Computed values

fluorite-type SrCl2 (No. 225) (biaxially strained by -1% in the (110) plane) was studied in PBE+D3(BJ), where its volume equals 28.3 Å³/atom. As measured, unstrained SrCl2 (Fm-3m) has a volume of 28.30 Å³/atom (diffraction). half-Heusler TiPtGe (No. 216) (under 12 GPa pressure) was studied in r²SCAN+SOC, where its volume equals 16.5 Å³/atom. antifluorite Na2Se (biaxially strained by -2% in the (110) plane) was studied in PET-OMat-S (machine-learned potential), where its volume equals 26.1 Å³/atom. As measured, unstrained Na2Se (Fm-3m) has a volume of 26.31 Å³/atom (diffraction). tetragonal B3N2P (No. 119) (biaxially strained by +2% in the (100) plane) was studied in DFT (PBEsol), where its volume equals 7.9 Å³/atom. Within revPBE, Al (Fm-3m) (-0.5% uniaxial strain along [110]) is found to have a volume of 16.3 Å³/atom. Measurements on unstrained Al (Fm-3m) find a volume of 16.60 Å³/atom (diffraction). tetragonal NbGa3 (No. 139) was studied in DFT (r2SCAN), where its volume equals 15.7 Å³/atom. Experimentally, it has a volume of 15.65 Å³/atom (293 K, diffraction). rock-salt SrSe (+0.75% [001] uniaxial strain) was studied in MS2, where its volume equals 30.9 Å³/atom. In experiments on unstrained SrSe (Fm-3m), the volume is 30.23 Å³/atom (diffraction). cubic ZrPtGe (No. 216) (biaxially strained by -2% in the (111) plane) was studied in MACE-MPA-0 (machine-learned potential), where its volume equals 19.4 Å³/atom. As measured, unstrained ZrPtGe (Pnma) has a volume of 16.91 Å³/atom (295 K, diffraction).